DFT results

r²SCAN run on α-LiSiNO(100) surface, film thickness 5.2 Å finished: CBM depth below vacuum = 2.0 eV
PBE0@PBE run on Hg2ZnTe3 (space group C2) finished: calculated widest DOS gap near the Fermi level E_F = 1.802 eV, calculated gap between the highest occupied and lowest unoccupied levels = 1.802 eV
PBEsol run on β-MoSi2 (space group P6222, no. 180) finished: volume = 13 A^3/atom; vs lab value: MoSi2 (I4/mmm): volume = 13.42 Å³/atom (diffraction)
MACE-MPA-0+D3(BJ) (machine-learned potential) run on Hf2GeN2O3 (space group Cmc21) finished: Debye temperature from elastic wave velocities = 408.1 K
PBE run on tetragonal SnGeO4 (space group I41md, no. 109) finished: calculated bandgap energy = 0.8 eV
LDA run on rhombohedral GaSbTe3 (space group R3m, no. 160), ultrathin sheet, 3-layer slab finished: cleavage energy E_cl = 0.3 J m-2
PET-OMat-S (machine-learned potential) run on monoclinic Al2GaBP4 (space group Pm, no. 6) finished: ΔE_f = -0.4 eV atom⁻¹
PBEsol run on monoclinic Rb4PdPtC4 (rubidium palladium platinum carbide) (space group C2/m, no. 12), (010) face, film thickness 8.0 Å finished: surface energy per unit area = 0.4 J m-2
HSE06 run on orthorhombic CdSb (cadmium antimonide) (space group Pbca, no. 61), (001) face, film thickness 17.1 Å finished: ionization potential (IP) = 4.8 eV
GFN1-xTB (tight binding) run on monoclinic Ti2MoWS8 (titanium molybdenum tungsten sulfide) (space group Pm, no. 6) (remark: doubtful: it relaxed to a cell whose proportions differ from the given one's by over 8%) finished: calculated bandgap energy = 0.0 eV
PBEsol run on W2Mo3N5 (space group P-6m2), Hf substituting for W, 12.5% Hf finished: lattice parameter along the a axis = 2.859 Å, unit cell dimension c = 14.21 Å, average distance from the impurity site to the 6 nearest atoms = 2.208 Å, relative change in mean atomic volume = 0.613 %
TPSS run on A-type La2O3(0001) surface, film thickness 6.2 Å finished: CBM depth below vacuum = 1.5 eV; vs lab value: La2O3 (P-3m1): electron affinity = 1.9 eV
PBE run on orthorhombic Zn2CdS2Se (space group Imm2, no. 44), chlorine replacing selenium (ClSe), 1 in every 5 substituted finished: lattice parameter along the a axis = 3.980 Å, cell length b = 4.038 Å, unit cell dimension c = 17.48 Å, average distance from the impurity site to the 4 nearest atoms = 2.687 Å, relative change in mean atomic volume = 1.267 %
PET-OMat-S (machine-learned potential) run on orthorhombic In-Al-Ga compound InAlGa2 (space group Pmmm, no. 47) finished: volume = 21 A^3/atom
MACE-MPA-0+D3(BJ) (machine-learned potential) run on 1T-HfS2 (space group P-3m1, no. 164) finished: volume = 22 A^3/atom
r2SCAN+D3(BJ) run on BiSbTe3, ultrathin sheet finished: CBM depth below vacuum = 4.4 eV